La3CuSnSe7 in P63 by LAK => calculated bandgap 1.9 eV
SbInO$_{3}$ in #8 by DFT (r2SCAN) => median photon energy hν for optical transitions 7.263 eV
C$_{5}$H$_{8}$F$_{4}$N$_{2}$O in #15 by HSE06+D3(BJ) (remark: doubtful) => m$_{e}$* 2.32 mₑ
C$_{14}$H$_{14}$N$_{4}$O$_{6}$ in #2, uniaxial [010] strain of +2.4% by HSE06+D3 => V/N 9 Å^3/atom; vs experiment: unstrained C14H14N4O6 (P-1): volume = 9.58 Å³/atom (150 K, diffraction)
PbSnSeTe in P4mm by DFT (r2SCAN) => a-axis length 4.454 Å, c 12.75 Å, mass density 6.992 g/cc, average nearest-neighbor distance ⟨d$_{NN}$⟩ 2.957 Å
AlB2-type chromium diboride in #191 by DFT (r2SCAN) (remark: doubtful; without LO-TO splitting) => highest-frequency Γ mode without LO–TO splitting 888 cm⁻¹
strontium iron oxide Sr$_{2}$FeO$_{4}$ in #139, parallel spin configuration by DFT (r2SCAN) => total magnetic moment per atom 0.5 μB/atom
Cu-Al compound Cu$_{4}$Al$_{3}$ in #146 by HISS (remark: doubtful: it includes the strain energy of another functional's geometry) => relative energy E$_{rel}$ (reference: Immm structure) 42.51 meV per atom
palladium nickel germanide PdNiGe in #129 by RPA@r²SCAN => formation energy per atom -0.4 eV atom⁻¹
Ga$_{6}$TeSe$_{2}$S$_{3}$ in #156 by HSE06+D3 => calculated bandgap 0.9 eV
rhombohedral perovskite CuLaO$_{3}$, uniaxial [0001] strain of -3% by DFT (r2SCAN) => electronic DOS in a window of about ±0.2 eV centered on the Fermi energy 0.255 states/eV per atom, energy relative to the unstrained structure 7.563 meV per atom, uniaxial stress σ (positive in tension) -6.791 GPa
Mo-Au compound MoAu in #221 by SevenNet-l3i5 (machine-learned potential) (remark: without LO-TO splitting) => highest-frequency Γ mode without LO–TO splitting 150 cm⁻¹